Simulation summary

PET-OMAD-S (machine-learned potential) predicts that orthorhombic NbMo2 [Fmmm] has a ΔEf of -0.05 eV atom⁻¹.
r2SCAN gives the anatase hafnium dioxide (100) surface (film thickness 8.0 Å) an electron affinity χ of 2.21 eV. As measured, HfO2 (phase not stated) has an electron affinity of 2.5 eV.
PBEsol gives a Sb substitutional on As (Sb_As) (site 2 of 2) in monoclinic nickel arsenide [Cm] (1 out of 18) a lattice constant a of 6.233 Å, a unit cell dimension b of 10.82 Å, a cell parameter along the c axis of 4.984 Å, an avg. dopant–NN distance (6 neighbors) of 2.559 Å and an atomic volume change ΔΩ/Ω0 of 1.092 %.
revPBE+D3(BJ) predicts that the tetragonal bismuth oxyselenide (101) surface [I4/mmm] (film thickness 3.7 Å) has a valence band maximum below the vacuum level of 4.68 eV. As measured, Bi2O2Se (I4/mmm) has an ionisation energy of 5.1 eV (n-type, valence band level).
HSEsol predicts that the (11-20) surface of AlB2P3 [P3m1] (3.4 Å film) has an electron affinity χ of 3.91 eV.
SevenNet-l3i5 (machine-learned potential) predicts that RuNiGeSi [Pmn21] has a lowest zone-center optical phonon frequency (negative if imaginary) of 112.5 cm-1.
HSE06@PBE gives triclinic ordered PbSe0.5Te0.5 [P-1] a calculated bandgap energy of 0.90 eV. As measured, PbSe0.5Te0.5 (alloy, Fm-3m) has a band gap of 0.3 eV (300 K, optical gap).
PBE predicts that a neutral Si-on-Ge antisite (Si_Ge) in zincblende Si0.5Ge0.5 [F-43m] (32-atom supercell) has a mean outward NN displacement Δr around the defect of -0.042 Å and a largest displacement magnitude among host-lattice atoms of 0.042 Å.
LDA predicts that orthorhombic ordered Si0.5Sn0.5 [Imm2] has a lattice constant a of 4.172 Å, a unit cell dimension b of 4.221 Å and a cell parameter along the c axis of 17.89 Å.
PBE gives L12-ordered AgAu3 an electronic density of states near the Fermi level (within about 0.4 eV) of 0.285 states/eV per atom, a G_Hill of 23.42 GPa, a Young's modulus (Voigt–Reuss–Hill average) of 66.19 GPa and a ΔH_mix from the Fm-3m end members Au and Ag of -46.38 meV per atom.
PBE+D3(BJ) predicts that a nanosheet of monoclinic TiSn2Se6 [C2/m] (2-layer stack) has a WF of 5.65 eV.
r2SCAN gives monoclinic Pb2WO5 [C2/m] an atomic volume of 17.4 Å³ per atom.
SevenNet-0 (machine-learned potential) predicts that tetragonal Ga3Al2As3Sb2 [I-4m2] has a lowest zone-center optical phonon frequency (negative if imaginary) of 45.02 cm-1.
PBEsol gives the tetragonal ordered Hf0.5Zr0.5O2 (110) surface [I41/a] (film thickness 7.1 Å) an electron affinity χ of 2.33 eV.
PBE gives Ba2ZrNbO6 [P4/mmm] an electronic density of states near the Fermi level (within about 0.4 eV) of 0.239 states/eV per atom.
PBEsol gives orthorhombic PtNiGe2 [Pmc21] a lattice constant a of 3.544 Å, a unit cell dimension b of 5.958 Å, a cell parameter along the c axis of 5.528 Å, a mass per unit volume of 11.36 g/cm^3, an average nearest-neighbor distance of 2.394 Å and a minimum nearest-neighbour distance of 2.376 Å.
PBEsol predicts that the anatase titania (110) surface [I41/amd] (film thickness 6.7 Å) has an average nearest-neighbor distance of 1.844 Å, a distance between the top and bottom atomic planes of the slab of 5.580 Å and a minimum nearest-neighbour distance of 1.784 Å.
r2SCAN predicts that the tetragonal CrTi3ZrN5 (110) surface [I4mm] (film thickness 8.6 Å) (remark: doubtful: it includes the strain energy of another functional's geometry) has a surface energy of 1.24 J/m^2.
PBE predicts that a (11-20) slab of tantalum mononitride (ca. 10 Å thick) has a WF of 4.43 eV.
HSE06@PBE gives a Sn substitutional on Sb (Sn_Sb) in monoclinic PbSb2O3S3 [Cm] (1 out of 6) a calculated largest spacing between adjacent energy levels near the Fermi level of 1.464 eV, a calculated energy gap between occupied and unoccupied states of 0.957 eV, a total magnetization of the cell of 1 Bohr magnetons and a maximum site-projected spin moment of 0.225 Bohr magnetons.
PBEsol gives the wurtzite cadmium selenide (11-20) surface [P63mc] (film thickness 8.6 Å) a valence band maximum below the vacuum level of 5.83 eV. In experiments on CdSe (wurtzite, P63mc), the ionisation energy is 6.62 eV (photothreshold).
PBE+D3(BJ) predicts that the (010) surface of InGaAl2N4 [Cm] (6.4 Å film) has a valence band maximum below the vacuum level of 5.64 eV.
PBE gives a Bi substitutional on Si (Bi_Si) in β-silicon nitride [P63/m] (1 out of 12) a calculated largest spacing between adjacent energy levels near the Fermi level of 1.689 eV and a calculated energy gap between occupied and unoccupied states of 0.000 eV. In the lab, undoped Si3N4 (amorphous) shows a band gap of 5.0 eV (298 K).
MEAM (force field) gives tetragonal NiFe [P4/mmm] an atomic volume of 11.4 Å³ per atom.